Calculated properties

KTa4O8F5 (#20) | r²SCAN (remark: without LO-TO splitting) | top zone-centre optical mode: 939 cm-1
cubic CaF2 | HSE (remark: without LO-TO splitting) | top zone-centre optical mode: 318 cm-1 [measured: highest zone-centre phonon = 323 cm⁻¹ (fluorite, single crystal, 300 K, Raman spectroscopy)]
ZrB2O4F2 (#42) | HSE (remark: without LO-TO splitting) | top zone-centre optical mode: 1466 cm-1
NaPb2IO6 (#225) | HSE (remark: without LO-TO splitting) | top zone-centre optical mode: 784 cm-1